1. Ge₃MoN₃ in P6₃/mmc: r2SCAN largest local moment 0.43 Bohr magnetons, saturation magnetization 0.00 T, spin polarization ratio at the Fermi energy (absolute value) 0.00 %, energetic preference for ferromagnetism over the lowest-lying alternative ordering -5 meV per magnetic atom
2. LaYIrO₅ (lanthanum yttrium iridium oxide) in C2/m: r2SCAN volumetric mass density 7.22 g/cm^3, atomisation energy per atom 6.36 eV per atom
3. Al2SiO5 in C2/c: r2SCAN volume 9.1 Å^3/atom [lab value: Al2SiO5 (P-1): volume 9.13 Å³/atom (diffraction)]
4. Fe3TiO6 in P1: r2SCAN+U volumetric mass density 5.00 g/cm^3